Calculated properties

Within DFT-LDA, a neutral Ge_i center in triclinic SiGe [#1] (36-atom cell, Ge-rich) (remark: doubtful: it includes the strain energy of another functional's geometry) is found to have a formation energy of 2.64 eV.
A thin film exposing the (001) face of YN (about 12 Å thick, with Sc for the outermost Y) was studied in LDA (VWN), where its computed band gap equals 0.00 eV.
Within MACE-MPA-0 (machine-learned potential), Cs2NiO2 [I4/mmm] is found to have a volume of 27.5 Å³ per atom.
Within DFT (PBEsol), a neutral Va_Ge center (site 1 of 4) in monoclinic Ge4S2SeTe [#6] (32-atom cell, from the pure elements) (remark: doubtful: it includes the strain energy of another functional's geometry) is found to have a formation energy of 1.22 eV.
Within DFT (PBEsol), the orthorhombic NbTi (100) surface [#65] (6.4 Å film) is found to have a surface energy of 2.21 J/m².
Within vdW-DF, monoclinic SnPtS4 [#12] is found to have a formation energy of -0.48 eV per atom.
orthorhombic TiO2 [#62] was studied in DFT (PBE), where its lattice constant a equals 5.979 Å, its lattice constant b equals 3.773 Å, its lattice constant c equals 9.069 Å, its density equals 2.592 g/cm³, its mean distance to the nearest neighbour equals 1.843 Å and its shortest distance between two atoms equals 1.787 Å. Measurements on TiO2 (rutile, P42/mnm) find a density of 4.25 g/cm³.
Within DFT (PBE), a neutral Va_Al center (site 1 of 3) in rhombohedral GaAl5N6 [#146] (48-atom cell) is found to have a net spin moment of the cell of 3 μB and a largest spin moment on one atom of 0.421 μB.
The (100) surface of TiMoN [I-4m2] (6.4 Å film) was studied in DFT (PBE), where its density of states within about 0.2 eV of the Fermi level equals 0.879 states/eV per atom.
Within DFT (r2SCAN), an atomically thin sheet of rhombohedral CdCl2 [#166] (2 layers) is found to have an ionization energy of 8.38 eV.
A P_S center (site 3 of 3) in trigonal WMoS3Te [#156] (1 in 12) was studied in DFT-LDA (remark: doubtful: it includes the strain energy of another functional's geometry), where its substitution energy equals 1.52 eV.
A Ga_Si center (site 2 of 2) in tetragonal GeSi5N8 [#82] (1 in 10) was studied in SevenNet-0 (machine-learned potential), where its substitution energy equals 2.74 eV.
An As_Se center (site 2 of 4) in trigonal WMoSe4 [#164] (4.17% As) was studied in GFN1-xTB (tight binding) (remark: doubtful: it relaxed to a cell whose proportions differ from the given one's by over 8%), where its computed widest gap near the Fermi level equals 0.293 eV and its computed gap between filled and empty levels equals 0.000 eV. Experimentally, Mo0.5W0.5Se2 (monolayer, P63/mmc) has an optical gap of 1.65 eV (monolayer, 12 K, photoluminescence).
The (110) surface of Heusler ZrCo2Sn [Fm-3m] (6.6 Å film) was studied in r2SCAN+rVV10 (remark: doubtful: it includes the strain energy of another functional's geometry), where its surface energy equals 2.22 J/m².
Within DFT (PBE), the orthorhombic TiVO4 (010) surface [#65] (13.2 Å film) is found to have a surface energy of 0.21 J/m².
A thin film exposing the (10-10) face of TiReSi (about 8 Å thick (on the ordered crystal's own axes), with W for the outermost Re) was studied in DFT (PBEsol), where its work function equals 4.61 eV.
The (100) surface of AlH3 [Pnnm] (8.1 Å film) was studied in HSE06@PBE, where its ionization energy equals 6.22 eV.
A Si_Sb center in trigonal Ge2SbGaTe5 [#156] (1 in 4) was studied in optB88-vdW (remark: doubtful: it includes the strain energy of another functional's geometry), where its substitution energy equals 0.59 eV.
Within DFT (PBEsol), the (11-20) surface of K2ClBr [R-3m] (9.0 Å film) is found to have an ionization energy of 5.69 eV.
An atomically thin sheet of monoclinic GeSSe [#10] (1 layer) was studied in DFT (r2SCAN), where its ionization energy equals 5.98 eV.
Within DFT (PBEsol), the wurtzite MgTe (10-10) surface [#186] (7.9 Å film) is found to have an ionization energy of 5.90 eV.
Within DFT (PBE), a neutral Co vacancy in IrCo [R-3m] (under -1.5% of biaxial strain in the (0001) plane ({111} on the underlying cubic axes), 32-atom cell, Ir-rich) (remark: not the ground state) is found to have a formation energy of 1.71 eV.
Within r2SCAN+rVV10, the (10-10) surface of β-Sn3N4 [P63/m] (7.6 Å film) is found to have an ionization energy of 6.08 eV. As measured, Sn3N4 (Fd-3m) has an ionisation energy of 5.9 eV (film).
Within DFT (PBEsol), the (110) surface of WGe2 [I4/mmm] (9.4 Å film) is found to have a density of states within about 0.2 eV of the Fermi level of 0.638 states/eV per atom.